Formula & Space group & Case & Functional & Remark & net magnetization [μB per atom] & lab value \\
\hline
tetragonal FeCoB$_{2}$ & I$\bar{4}$m2 & - & DFT (LDA) & - & 0.35 & - \\
orthorhombic Bi$_{3}$Fe$_{2}$AlO$_{9}$ & Cmmm & - & DFT (r2SCAN) & - & 0.55 & - \\
HfVGa4 & Pmmm & - & DFT-PBE & - & 0.15 & - \\
FeCuMn4O8 & F-43m & - & MS2 & not the ground state & 0.93 & - \\
FeTe2 & P-3m1 & - & DFT (LDA) & not the ground state & 0.37 & - \\
trigonal CoCu$_{3}$In$_{4}$ & P3m1 & - & DFT-PBE & - & 0.15 & - \\
tetragonal Mn$_{2}$FeCo & P4mm & -1.5% (110) biaxial strain & DFT-PBE & - & 1.69 & - \\
cubic Mn$_{3}$AlC & Pm$\bar{3}$m & AFM, alternating (111) planes & DFT-PBEsol & - & 0.00 & Mn3AlC (Pm-3m): saturation moment per atom 0.726 μB (powder, 77 K, Faraday balance) \\